DFT results

compound & symmetry & system & functional & remark & result & measured \\
\hline
NaLi$_{2}$PS$_{4}$ & Pna2$_{1}$, orthorhombic & - & r2SCAN meta-GGA & - & E$_{f}$ -1.06 eV per atom & - \\
KNaTe3 & Pmmn & - & r2SCAN+rVV10 with independent particles and HSE06's gap, where absorption reaches 1 per μm & by direct transitions alone, 0.75 eV above the indirect gap & E(α = 1 μm⁻¹) 1.58 eV & - \\
LiAcCl$_{4}$ & I4$_{1}$/a, tetragonal & - & r2SCAN+rVV10 & - & magnetic moment 0.00 μ_B/atom & - \\
RbAuBr$_{2}$Cl & C2/m, monoclinic & - & r2SCAN+rVV10 with independent particles and HSE06's gap & - & IPA optical dielectric constant 9.28; spread of the absorption onset energy E$_{onset}$ between polarisations 1.29 eV; optical absorption coefficient α at 589 nm 39.58 per μm & - \\
YAgS$_{2}$ & R$\bar{3}$m, rhombohedral & - & r2SCAN meta-GGA & - & density 5.05 g/cm³; cohesive energy E$_{c}$ 4.75 eV per atom & - \\
K$_{2}$Sn$_{2}$O$_{3}$ & R32, rhombohedral & - & DFT (PBEsol) & - & E$_{f}$ -1.47 eV per atom & - \\
Mn4Si7 & P-4c2 & - & r2SCAN meta-GGA & - & V/N 11.7 Å³ per atom & volume 12.12 Å³/atom (diffraction) \\
Na$_{3}$VOS$_{3}$ & Cmc2$_{1}$, orthorhombic & gap: HSE06, wavelength: 589, thickness: 500 & an independent-particle absorption spectrum (r2SCAN+rVV10, shifted to HSE06's gap) & - & Abbe number 6.6 & - \\
LaCuMgSe$_{3}$ & Cmcm, orthorhombic & - & r2SCAN+rVV10 & - & V/N 21.6 Å³ per atom & - \\
ThCoBeGa2 & I4mm & - & r2SCAN meta-GGA & - & V/N 16.7 Å³ per atom & - \\
Hg$_{2}$SCN & P$\bar{1}$, triclinic & - & r2SCAN+D4 & - & magnetic moment 0.00 μ_B/atom & - \\
KBaP & Pnma, orthorhombic & - & r2SCAN+rVV10 & - & magnetic moment 0.00 μ_B/atom & - \\
GaCr$_{3}$O$_{4}$(OH)$_{4}$ & R3m, rhombohedral & - & r2SCAN+rVV10 & - & density 4.31 g/cm³; energy above the lowest-energy combination of other phases 25 meV/atom; cohesive energy E$_{c}$ 4.81 eV per atom & - \\
SbPSe$_{3}$ & P2$_{1}$/m, monoclinic & - & r2SCAN meta-GGA & - & calculated VBM–CBM gap 0.00 eV & - \\
ZnBe$_{2}$S$_{3}$ & Cc, monoclinic & - & r2SCAN meta-GGA & - & V/N 16.0 Å³ per atom & - \\
RbGeI$_{3}$ & Pna2$_{1}$, orthorhombic & - & HSE06 hybrid DFT & - & calculated direct band gap 1.96 eV; calculated electronic band gap E$_{g}$ with SOC included 1.83 eV & - \\
EuCl$_{2}$ & Fm$\bar{3}$m, cubic & - & r2SCAN+rVV10 & - & E$_{f}$ -2.81 eV per atom & EuCl2 (Pnma): formation enthalpy -195.8 kcal/mol, or -2.83 eV/atom (298 K, solution calorimetry) \\
YCuC & P6$_{3}$/mmc, hexagonal & - & r2SCAN meta-GGA & - & V/N 13.8 Å³ per atom & - \\
NaCl-type SnSe & - & - & HSE06 with spin-orbit coupling & - & signed inversion gap at the HSE06 level (positive if normal, negative if inverted) -0.56 eV; HSE06 band gap including spin–orbit coupling 0.20 eV; topological gap (HSE06) 0.00 eV & - \\
hexagonal InGaO$_{3}$ & P6$_{3}$/mmc, hexagonal & - & r2SCAN+rVV10 & - & static relative permittivity 11.6 & - \\
Ni4Bi13I6 & Immm & - & r2SCAN+rVV10 & - & current spin polarization P (majority minus minority) 0.0 %; v$_{F}$ (rms) 5.31 10⁵ m/s; smallest principal value of the plasma frequency tensor 0.49 eV; resistivity × mean free path (ρλ) 47.9 10⁻¹⁶ Ω m²; minimum ρλ over the transport axes 17.6 10⁻¹⁶ Ω m²; ρ × λ (worst-case axis) 606.9 10⁻¹⁶ Ω m² & - \\
Ge3Si2O9 & C2 & - & r2SCAN+rVV10 & - & density 3.43 g/cm³; cohesive energy E$_{c}$ 5.59 eV per atom & - \\
ZnBeSe2 & I-42d & - & r2SCAN meta-GGA & - & E$_{f}$ -0.88 eV per atom & - \\
Na$_{3}$LuF$_{6}$ & Ia$\bar{3}$, cubic & - & r2SCAN meta-GGA & - & density 4.08 g/cm³; energy above the lowest-energy combination of other phases 34 meV/atom; cohesive energy E$_{c}$ 4.80 eV per atom & - \\